DFT results

1. triclinic Au2AgLiI8 (space group #2): SevenNet-0+D3(BJ) (machine-learned potential) (remark: without LO-TO splitting) highest Γ-point phonon frequency 213 cm^-1
2. rhombohedral AlBN2 (space group #160), under uniaxial strain of -0.5% in the [0001] direction: DFT (PBEsol) electron band mass 0.42 m₀
3. monoclinic Al2ScYN4 (space group #10), -1% isotropic strain within the (001) plane: optB88-vdW calculated minimum direct band gap 0.718 eV
4. rhombohedral GeSi3 (space group #160), +1.5% isotropic strain within the (0001) plane: PET-OMat-S (machine-learned potential) (remark: without LO-TO splitting) highest Γ-point phonon frequency 470 cm^-1; vs observed: Si0.75Ge0.25 (diamond-type random alloy, Fd-3m): highest zone-centre phonon 502 cm⁻¹ (film, 300 K, Raman scattering)
5. monoclinic Al2InScN4 (space group #10): PET-OMat-S (machine-learned potential) (remark: without LO-TO splitting) highest Γ-point phonon frequency 638 cm^-1
6. cubic WCuO3 (space group #221): DFT (PBE) volume per atom 11.7 A^3/atom
7. cubic Mg3As2 (space group #224): DFT (PBE) calculated minimum direct band gap 0.638 eV; vs observed: Mg3As2 (cubic, Ia-3): band gap 2.6 eV
8. rhombohedral SiC3 (space group #160): DFT (PBEsol) unit cell dimension a 2.821 angstrom, unit cell dimension c 14.03 angstrom, crystallographic density D_x 3.304 g/cm3, average nearest-neighbor distance 1.640 angstrom, shortest Si nearest-neighbour distance 1.789 angstrom, longest Si bond length in the first coordination shell 1.890 angstrom